Computed values

r2SCAN+rVV10 gives the (100) facet of CrNa3O4 (I-42m) (10.0-Å-thick slab) a density of states within about 0.2 eV of the Fermi level of 0.307 states/eV per atom, a spin polarisation near the Fermi level of 100 % and a largest spin moment on one atom of 1.073 μB.

PBEsol predicts that the (11-20) facet of BGa3InP5 (R3m) (5.7-Å-thick slab) (remark: doubtful: the cells may differ in a second way, such as a distortion that only some of them made, so their differences needn't come from the stated change) has an electron affinity of 4.80 eV.

WC predicts that the (010) surface of Ca2Mg3Au2Ga (Cm) (10.9 Å film) (remark: doubtful: it includes the strain energy of another functional's geometry) has a surface energy of 1.08 J/m2.

r2SCAN+rVV10 gives the (001) facet of MoNbSi (Pnma) (12.0-Å-thick slab) a surface energy of 2.83 J/m2.

LDA gives CsRhS2 (C2/m) a calculated band gap of 0.87 eV.

HSE06 predicts that an Au substitutional on Rh (Au(Rh)) in Al3Hf2Rh (R-3m) (1 of 4 replaced) has a substitution energy of 1.20 eV.

HSE06 gives Al2B3N6Sc (Cm) a lattice constant a of 10.98 Å, a lattice constant b of 2.867 Å and a lattice constant c of 6.659 Å.

PET-OMat-S+D3(BJ) (machine-learned potential) gives a Te substitutional on S (Te(S)) (3-fold site) in As2Bi4S3 (P-3m1) (1 of 12 replaced) a substitution energy of 0.29 eV.

PBEsol+SOC predicts that an Y substitutional on Sr (Y(Sr)) in Pd4SiSr (Pmma) (1 of 4 replaced) has a substitution energy of -1.04 eV.

HSE06 gives the (100) facet of GeO6V2 (C2/m) (6.9-Å-thick slab) (remark: doubtful) a calculated band gap of 2.03 eV.

PBEsol predicts that a film, in (100) orientation, of BiLa2Rh2 (film thickness ~8 Å, plane indexed on the ordered lattice, Ce replacing the outermost La atoms) has a calculated band gap of 0.00 eV.

PBEsol predicts that Bi2ClISe2 (Pmn21) has a volume of 31.1 Å³/atom.

HSE06+D3(BJ) gives NbSn2Se6 (C2/m) a calculated band gap of 0.00 eV.

HSE06 gives the (010) surface of SrMgH4 (Cmc21) (6.6 Å film) an electron affinity of 1.89 eV.

HSE06 predicts that GeHfTi (P4/nmm) has a density of states within about 0.4 eV of the Fermi level of 0.582 states/eV per atom.

PBEsol+U gives the (100) facet of B2CRh2Sm (I4/mmm) (3.8-Å-thick slab) a magnetic moment of 0.98 μB/atom.

Experiment gives LuNbO4 (C2/c) a = 6.981, b = 10.827, c = 5.041 Å (single crystal, single-crystal X-ray diffraction, on the paper's own axes). HSE06 gives fergusonite LuNbO4 (C2/c) a density of 7.697 g/cm³, a mean distance to the nearest neighbour of 1.938 Å, a lattice constant a of 6.990 Å, a lattice constant b of 10.87 Å, a lattice constant c of 5.044 Å and a β of the conventional cell of 131.7 °.

sX-LDA predicts that the (100) surface of RbAuSeS2 (C2/c) (12.1 Å film) (remark: doubtful: the cells may differ in a second way, such as a distortion that only some of them made, so their differences needn't come from the stated change) has an ionization potential of 5.54 eV.

PBEsol+U predicts that the (11-20) facet of F6NiPd (R-3) (7.4-Å-thick slab) has a magnetic moment of 0.25 μB/atom.

HSE06 gives the (010) facet of IrY3 (Pnma) (13.8-Å-thick slab) (remark: doubtful: it includes the strain energy of another functional's geometry) a surface energy of 1.00 J/m2.

r2SCAN-L predicts that Al2Pd9Ti (P4/mmm) has a density of states within about 0.4 eV of the Fermi level of 0.623 states/eV per atom.

r2SCAN gives a neutral F interstitial defect (F(i)) in Si11Sn (C222) (Sn-rich limit, 24-atom supercell) a formation energy of -1.65 eV.

PBEsol gives a Ni substitutional on Co (Ni(Co)) (6-fold site) in Co7Ge6Hf4 (Im-3m) (with 7.14% nickel) a density of states within about 0.4 eV of the Fermi level of 0.543 states/eV per atom.

In the lab, bulk TiO2 (anatase, I41/amd) shows a band gap of 3.2 eV. HSE06 gives the (110) surface of anatase TiO2 (I41/amd) (4.0 Å film) a calculated band gap of 3.44 eV.